First-principles data

rhombohedral Zn$_5$S$_4$Se in #160 (under 6 GPa) was studied in Stillinger-Weber (force field), where its volume equals 19 Å³/atom.
trigonal GeV$_2$C$_2$Sn in #156 was studied in rev-vdW-DF2, where its density equals 5.581 g/cm³, its mean distance to the nearest neighbour equals 2.100 Å, its lattice constant a equals 3.146 Å, its lattice constant c equals 11.01 Å and its mean distance from the V site to its first shell of neighbours equals 1.938 Å.
BaCaTi2O6 in P4mm (+2% uniaxial strain along [110]) was studied in MACE-MPA-0 (machine-learned potential), where its energy relative to the unstrained cell equals 2.762 meV/atom and its uniaxial stress, positive in tension equals 3.736 GPa.
Within PBE0, cubic ScAl$_3$N$_4$ in #221 (under 12 GPa) is found to have a calculated smallest direct gap of 4.085 eV.
Within PBE+D3(BJ), orthorhombic CdSnSeTe in #25 is found to have an energy of formation of -0.4 eV/atom.
Within DFT (PBE), trigonal TiSi$_5$C$_5$Sn in #156 is found to have a density of states within about 0.4 eV of the Fermi level of 0.217 states/eV per atom, a spin polarisation near the Fermi level of 12.45 % and a largest spin moment on one atom of 0.291 μB.
rhombohedral Sn$_3$GeO$_8$ in #148 was studied in rigid-ion Morse (force field), where its shear modulus (Hill average) equals 127.8 GPa, its Young's modulus (Hill average) equals 326.3 GPa, its elastic constant C11 equals 446.1 GPa, its elastic constant C12 equals 167.5 GPa, its elastic constant C13 equals 131.0 GPa and its elastic constant C33 equals 444.1 GPa.
Within mBJ, trigonal Hg$_2$Zn$_6$S$_7$Se in #156 ((11$\bar{2}$0) plane strained biaxially by -2%) is found to have a calculated band gap of 2.0 eV.
monoclinic Hf$_2$Pt$_2$S$_7$Se in #8 (fixed Hf$_2$Sn$_2$S$_7$Se cell) was studied in DFT (PBEsol), where its calculated smallest direct gap equals 0.907 eV.
Within rSCAN, trigonal Hf$_2$S$_3$Se in #156 is found to have a calculated band gap of 0.9 eV.
SnSi4C5 in Imm2 was studied in DFT (PBE), where its longest distance from Sn to its first shell of neighbours equals 2.169 Å.
trigonal SnGe$_6$C in #156 (uniaxially strained by +2% along [0001]) was studied in r2SCAN meta-GGA, where its volume equals 21 Å³/atom.
orthorhombic CdZn$_2$S$_3$ in #44 (+1% biaxial strain parallel to (100), zero out-of-plane strain) was studied in DFT (PBE) (remark: without LO-TO splitting), where its top optical phonon equals 299 cm-1.
orthorhombic BaGa$_2$Al$_2$ in #44 was studied in DFT (PBEsol), where its density of states within about 0.2 eV of the Fermi level equals 0.250 states/eV per atom.
hcp lanthanum metal in #194 ((0001) plane strained biaxially by -1.6%) was studied in r2SCAN meta-GGA (remark: without LO-TO splitting), where its top optical phonon equals 60 cm-1.
YF3 in Fm-3m (on the lattice of BiF3) was studied in DFT-LDA, where its mean electron mass equals 0.88 m_e.
Within DFT (PBEsol), cubic double perovskite strontium magnesium tungstate ((001) plane strained biaxially by +1.2%) is found to have a volume of 13 Å³/atom.
Within DFT (PBE), cubic HfTiW$_4$ in #216 is found to have a density of states within about 0.2 eV of the Fermi level of 0.428 states/eV per atom.
monoclinic TaNb$_5$Mo$_6$Al$_4$ in #5 ((001) plane strained biaxially by +2.4%) was studied in DFT (PBE), where its volume equals 17 Å³/atom.
RbYAg8 in C2/m was studied in DFT (PBE), where its density of states within about 0.2 eV of the Fermi level equals 0.329 states/eV per atom.
Within r2SCAN meta-GGA, orthorhombic InAg$_3$O$_2$ in #67 (under 4 GPa) is found to have a lattice constant a of 6.166 Å, a lattice constant b of 8.335 Å, a lattice constant c of 7.783 Å, a density of 7.811 g/cm³, a mean distance to the nearest neighbour of 2.114 Å and a shortest distance from Ag to its first shell of neighbours of 2.087 Å.
tetragonal hafnium zirconate (HfZrO$_4$) in #115 ((110) plane strained biaxially by +1.6%) was studied in DFT (PBEsol) (remark: doubtful), where its static permittivity equals 101. Measurements on Hf0.5Zr0.5O2 (alloy) find a static permittivity of 61 (10 nm film, 1 kHz, zero bias, oxygen-deficient (0.1 s ozone dose), mixed orthorhombic/tetragonal, small-signal capacitance).
Within r2SCAN meta-GGA, fluorite-type PtGa2 in Fm-3m (+0.8% biaxial strain in the (001) plane) is found to have a volume of 17 Å³/atom. Measurements on unstrained PtGa2 (Fm-3m) find a volume of 17.21 Å³/atom (diffraction).
Within BLYP, monoclinic Cd$_2$SSe in #8 (remark: doubtful: it includes the strain energy of another functional's geometry) is found to have an energy relative to the Cm order with 44% unlike pairs of 1.315 meV/atom.